Calculated properties

## IrRh₇ [Fm3̄m, #225]
HSE06 results
calculated band gap E_g: 0.00 eV

## FeInRh₂ [P4/mmm, #123], at a pressure of 6 GPa
HSE06 results
calculated band gap E_g: 0.00 eV

## AlNaTe₂ [I4̄2d, #122]
HSE06 results
calculated band gap E_g: 3.14 eV

## Al₃GaIn₂P₆ [P4̄m2, #115]
M06-2X results
calculated band gap E_g: 4.28 eV

## Ag₂Cs₂S₄Ti [C222, #21]
PBEsol results
calculated band gap E_g: 1.49 eV
measured: Ag2Cs2S4Ti (P42/mcm): band gap = 2.44 eV (optical absorption)

## HfMgN₂ [R3̄m, #166]
HSE06 results
calculated band gap E_g: 2.24 eV

## Hf₄RhZn [P4/mmm, #123], (001)-plane biaxial strain: +2%
WC results
calculated band gap E_g: 0.00 eV

## IrMnNbRu [F4̄3m, #216], (111)-plane biaxial strain: -0.5%
HSE12s results
calculated band gap E_g: 0.00 eV